Formula, Space group, Case, Method, Remark, Result, observed
monoclinic Al3B3P4As2, Cm, -, HSE, -, computed largest Eg near the Fermi energy 1.167 eV; computed electronic gap between occupied and empty levels 1.167 eV, -
orthorhombic YAgS2, P212121, -, GGA-PBEsol, -, unit-cell edge length a 4.064 Å; length of lattice vector b 6.399 Å; lattice constant c 13.05 Å, -
rhombohedral ZnIn4P4S, R3m, -, r²SCAN, -, computed VBM–CBM gap 0.99 eV, -
monoclinic Sc5AsTe5 (100) surface, C2/m, film thickness 12.0 Å, HSE, -, electron work function 3.82 eV, -
RhBi2, P21/c, "(001) surface, 12.3 Å film", r²SCAN, -, specific surface energy 0.77 J m-2, -
hexagonal NbSe2, P-6m2, -, SOGGA, -, DOS within ~0.4 eV of EF 0.745 states/eV per atom, -
monoclinic Na2TlAs (010) surface, P21/m, film thickness 6.8 Å, LDA, doubtful: it includes the strain energy of another functional's geometry, specific surface energy 0.50 J m-2, -
orthorhombic Sr5Ag3, Fmmm, "neutral Sr vacancy (V_Sr) (4-fold site), 32 atoms per supercell", GGA-PBEsol, -, DOS within ~0.4 eV of EF 0.697 states/eV per atom, -
Bi3AsSe3, P21/m, "(010) surface, 10.5 Å film", GGA-PBEsol, -, computed lowest direct band-gap energy E_dir 0.250 eV, -
Mg8In3, C2/m, -, PET-OMat-S (machine-learned potential), -, lowest optical-branch frequency at the BZ center (negative for an imaginary mode) 42.64 cm-1, -
Ge6Si3C, I-4m2, -, GAM, -, DOS within ~0.4 eV of EF 0.049 states/eV per atom, -
orthorhombic CdSe, Pmmn, -, GGA-PBEsol, -, volume per atom 30.8 Å3/atom, CdSe (P63mc): volume 28.05 Å³/atom (diffraction)